## CePtIn3 in I4mm
DFT (LDA) results
density of states within about 0.4 eV of the Fermi level: 2.294 states/eV per atom
spin polarisation near the Fermi level: 53.16 %
largest spin moment on one atom: 0.710 μB

## NiSi2 in Pnnm
hybrid DFT (HSE06) results
density of states within about 0.4 eV of the Fermi level: 0.238 states/eV per atom

## Sr2Ag2PAs in P-6m2
optB86b-vdW results
remark: without LO-TO splitting
highest zone-center phonon frequency: 218 cm⁻¹

## Ba2Zn in Amm2, lattice fixed to that of Ba2Au
DFT (PBEsol) results
density of states within about 0.2 eV of the Fermi level: 0.923 states/eV per atom
mean Fermi velocity: 2.573 10⁵ m/s
Drude plasma energy (mean over directions): 2.166 eV
resistivity times mean free path, ρλ (mean over directions): 33.55 10⁻¹⁶ Ω m²

## cinnabar (HgS)
HSE06+D3 results
remark: without LO-TO splitting
highest zone-center phonon frequency: 359 cm⁻¹
expt.: highest zone-centre phonon 342 cm⁻¹ (Raman and infrared spectroscopy)

## TiTaNiAu in P4mm
DFT (PBEsol) results
resistivity times mean free path, ρλ (mean over directions): 12.63 10⁻¹⁶ Ω m²
resistivity times mean free path, ρλ (in the basal plane): 10.69 10⁻¹⁶ Ω m²
resistivity times mean free path, ρλ (along c): 19.82 10⁻¹⁶ Ω m²
Poisson's ratio (Hill average): 0.313
longitudinal speed of sound in a polycrystal: 4.785 km/s
transverse speed of sound in a polycrystal: 2.496 km/s

## ordered In0.4Al0.6N in R3m, +2% equibiaxial strain in (0001), other strain components zero
DFT (PBEsol) results
energy relative to the unstrained cell: 11.80 meV/atom
mean in-plane stress, positive in tension: 7.315 GPa

## Ca2AsPS6 in R3, -1% biaxial strain parallel to (0001)
r2SCAN+D3(BJ) results
volume: 23.8 Å³ per atom